- CuLuSrS$_{3}$ in No. 63: AM05 hole eff. mass (directional harmonic avg.) 0.550 m₀
- ZrSi5N8 in I-4, -1.6% uniaxial strain along [100]: PBE E(ε) − E(0) -0.451 meV per atom, longitudinal stress in uniaxial tension (+) or compression (−) 0.130 GPa
- CeCo2Ga2 in I4/mmm: PBE electronic density of states near the Fermi level (within about 0.2 eV) 1.494 states/eV per atom
- W3MoS8 in P-6m2, -4.5% biaxial strain in the (0001) plane: vdW-DF-cx computed lowest direct bandgap 1.946 eV [experiment: Mo0.25W0.75S2 (alloy, P63/mmc): optical gap = 1.9 eV (1 layer, reflectance contrast at room temperature)]
- Mg$_{4}$SSe$_{3}$ in No. 8: PBEsol average nearest-neighbor distance at the 4-coordinate Mg site 2.540 angstrom
- Cu$_{2}$AgCo$_{5}$ in No. 6, +1.6% (100) biaxial strain: PBE computed band gap 0.00 eV
- Eu2ZnP2 in Cmc21: PBE+U volume 24.6 Å^3/atom [experiment: volume = 24.29 Å³/atom (200 K, diffraction)]
- hexagonal WSi2 in P6222, +1.6% biaxial strain in the (0001) plane: PBE volume 13.9 Å^3/atom [experiment: unstrained WSi2 (I4/mmm): volume = 13.48 Å³/atom (diffraction)]
- Pt$_{2}$TiS$_{6}$ in No. 164: PBE electronic density of states near the Fermi level (within about 0.2 eV) 0.171 states/eV per atom
- Mo$_{3}$WN$_{2}$ in No. 44, +1.6% (100) biaxial strain: r2SCAN+rVV10 electronic density of states near the Fermi level (within about 0.2 eV) 0.518 states/eV per atom, E(ε) − E(0) 11.80 meV per atom, average of the two in-plane principal stresses (tension taken as positive) 9.471 GPa
- CSi3O8 in C2: MACE-MPA-0+D3(BJ) (machine-learned potential) isotropic shear modulus μ (Hill approximation) 49.30 GPa, Hill-averaged Young's modulus 102.7 GPa
- Ta$_{3}$GeS$_{4}$O in No. 187: PET-OMat-S (machine-learned potential) (remark: without LO-TO splitting) highest optical phonon frequency at Γ 653 cm⁻¹
- AuSbO$_{2}$ in No. 99: SevenNet-l3i5 (machine-learned potential) (remark: doubtful: the cell is unstable against strain in DFT) c$_{11}$ 65.16 GPa, c$_{12}$ 76.97 GPa, c$_{13}$ 36.12 GPa, c$_{33}$ 104.3 GPa, c$_{44}$ -45.45 GPa
- Co2Ni2GeSi3 in Pm: SevenNet-l3i5 (machine-learned potential) (remark: without LO-TO splitting) highest optical phonon frequency at Γ 387 cm⁻¹
- FeBaO$_{3}$ in No. 221, ferromagnetic (110) sheets with alternating magnetization: HSE06 largest local spin magnetic moment μ$_{spin}$ 3.535 μB
- W$_{4}$S$_{3}$Se$_{5}$ in No. 156, +2% (0001) biaxial strain: PBE+D3(BJ) E(ε) − E(0) 11.36 meV per atom, average of the two in-plane principal stresses (tension taken as positive) 4.828 GPa
- rock-salt silver fluoride: PBEsol+D3(BJ) volume 14.1 Å^3/atom [experiment: volume = 14.89 Å³/atom (diffraction)]
- wurtzite BeO in P63mc: PBE mean high-frequency relative permittivity 3.095 [experiment: electronic permittivity = 2.95 (wurtzite)]
- beta-quartz germanium dioxide: PET-OMAD-S (machine-learned potential) volume 16.4 Å^3/atom [experiment: GeO2 (P42/mnm): volume = 9.20 Å³/atom (diffraction)]
- SnPbBi$_{2}$O$_{6}$ in No. 148: LDA (remark: without LO-TO splitting) highest optical phonon frequency at Γ 592 cm⁻¹
- ZnMg$_{2}$O$_{3}$ in No. 71, -2% (010) biaxial strain: rigid-ion Morse (force field) volume 9.1 Å^3/atom
- Cu$_{2}$CdO$_{3}$ in No. 156: revPBE (remark: doubtful: the smearing may have much effect on the result) magnetic moment 0.00 μB/atom
- HfZr3O8 in Pmm2, +1.5% biaxial strain in the (010) plane, other dimensions held: r2SCAN E(ε) − E(0) 6.064 meV per atom, average of the two in-plane principal stresses (tension taken as positive) 5.468 GPa
- Y$_{2}$Sc$_{3}$N$_{5}$ in No. 139: PBE computed band gap 0.00 eV
- Bi$_{2}$Ba$_{2}$O$_{5}$ in No. 14: WC computed lowest direct bandgap 2.018 eV
- AlB$_{2}$N$_{2}$P in No. 8: PW91 m$_{e}$* 0.71 m₀
- Pb2AsTaO6 in Amm2, on the lattice of Pb2SbTaO6: PBEsol avg. NN distance r$_{NN}$ 1.949 angstrom, average nearest-neighbor distance at the 6-coordinate As site 2.200 angstrom
- Ga$_{2}$AgLi in No. 225: PBE lowest ω$_{opt}$(Γ) (< 0 if imaginary) 112.3 cm⁻¹
- SrGeTeS$_{6}$ in No. 163: r2SCAN volume 24.9 Å^3/atom
- ZnHgS$_{2}$ in No. 156: MACE-MPA-0+D3(BJ) (machine-learned potential) c$_{44}$ 18.05 GPa
- Hg$_{5}$ZnS$_{6}$ in No. 6: Stillinger-Weber (force field) (remark: without LO-TO splitting) highest optical phonon frequency at Γ 418 cm⁻¹
- Sn$_{2}$Pb$_{2}$Se$_{3}$S in No. 139, pressurized to 0.5 GPa: HSE06 computed band gap 0.00 eV